AlN₄ScY₂ (I-4m2); HSE06; calculated smallest direct gap 1.471 eV; median photon energy of the optical transitions 6.499 eV
calcium hexafluorosilicate (CaSiF₆) (R-3), ε_[0001] = +1%, uniaxial; vdW-DF2; calculated smallest direct gap 7.206 eV
O₅SW₂ (P4mm); HSE06; calculated smallest direct gap 1.805 eV
RbSc₂Se₄Tl (P-6m2); WC; calculated smallest direct gap 1.720 eV
Cl₆Cu₂InTl (R-3); HSE06; calculated smallest direct gap 2.915 eV
Cu₂SSiTe₃Zn (Pc); HSE06; calculated smallest direct gap 1.274 eV
HfPt₂Se₄Te₂ (Cm), +1% (001) biaxial strain; HSE06+D3(BJ); calculated smallest direct gap 0.879 eV
As₄S₃Se₂ (C2/c); HSEsol; calculated smallest direct gap 1.500 eV; median photon energy of the optical transitions 4.627 eV
Cd₅HgSTe₅ (Pmm2); HSE06; calculated smallest direct gap 1.116 eV; median photon energy of the optical transitions 5.102 eV
C₄H₇BrINTe₂ (Cc), ε_[001] = -1%, uniaxial; PBE0-1/3; calculated smallest direct gap 4.047 eV
Al₂HgO₄ (P-42m); GW (G0W0@r2SCAN); calculated smallest direct gap 3.648 eV
P₂Sc₄Se₃ (C2/m); PBE0; calculated smallest direct gap 2.123 eV
C₆Cl₂N₂S₄ (P2₁/c); SOGGA11; calculated smallest direct gap 0.960 eV
C₆H₆In₂F₂O₄ (P-1); AK13; calculated smallest direct gap 3.901 eV
LaSc3As4S4 (Pm); HSE06; calculated smallest direct gap 0.914 eV
P₂PbSi (P3m1); LDA; calculated smallest direct gap 0.774 eV
β-gallium(III) selenide (Cc), shear strain of +1.8% between the [100] and [010] directions; sX-LDA; calculated smallest direct gap 1.764 eV; vs expt.: unstrained Ga2Se3 (β, Cc): band gap = 1.98 eV (300 K, electrical)
keatite (silica) (P4₃2₁2); r2SCAN; calculated smallest direct gap 6.281 eV; vs expt.: SiO2 (P42/mnm): optical gap = 8.75 eV (single crystal, 290 K, optical absorption threshold)
C2H9N4O4Sb (Cc); r2SCAN+D3(BJ); calculated smallest direct gap 3.966 eV
Cd2Pb2Se3Te (P3m1); WC; calculated smallest direct gap 0.617 eV
CdF₆MgTl₂ (P4/mmm), at a pressure of 12 GPa; vdW-DF-cx; calculated smallest direct gap 3.836 eV
C₁₆H₁₂Se₂ (P2₁/c); HSE06+D3; calculated smallest direct gap 2.316 eV; hole conductivity effective mass (directional harmonic mean) 3.865 mₑ
Sc2AsSbO8 (Cmmm); mTASK; calculated smallest direct gap 2.790 eV
AsCd₆Cs₃P₅Rb₃ (P31m), ε_[1-100] = -0.75%, uniaxial; revPBE0; calculated smallest direct gap 1.524 eV
CdMgO₆Zn₄ (P3), +1.5% (0001) biaxial strain; PBEsol; calculated smallest direct gap 0.855 eV
GaAsS4 (I-4), on the lattice of InAsS4; HISS+SOC; calculated smallest direct gap 4.031 eV; Voigt–Reuss–Hill shear modulus 13.95 GPa; Hill Young's modulus EH 31.98 GPa; C11 31.26 GPa; C12 -4.09 GPa; C13 13.92 GPa
BiO₆PSr₂ (Cmc2₁), at the lattice parameters of Ca₂BiPO₆; PBEsol; calculated smallest direct gap 3.370 eV
Pb₄Se₂SnTe₃ (R-3m), +0.75% (0001) biaxial strain; GW (G0W0@r2SCAN); calculated smallest direct gap 0.696 eV
C₃H₅N₃O₈ (Cmc2₁), at a pressure of 8 GPa; HSE06+D3(BJ); calculated smallest direct gap 5.455 eV
Ag₂HfO₆Se (R3); TPSS (remark: doubtful: the gap is so narrow that the bands may be crossed or inverted); calculated smallest direct gap 0.210 eV
HS₂V (R3m), +3% axial strain along [1-100] at fixed cross-section; HSE06+D3; calculated smallest direct gap 2.740 eV; hole conductivity effective mass (directional harmonic mean) 1.265 mₑ; energy relative to the unstrained structure 7.949 meV atom⁻¹; uniaxial stress σ (positive in tension) 6.348 GPa
Al₃In₂N₇Sc₂ (Cm); vdW-DF-cx; calculated smallest direct gap 2.178 eV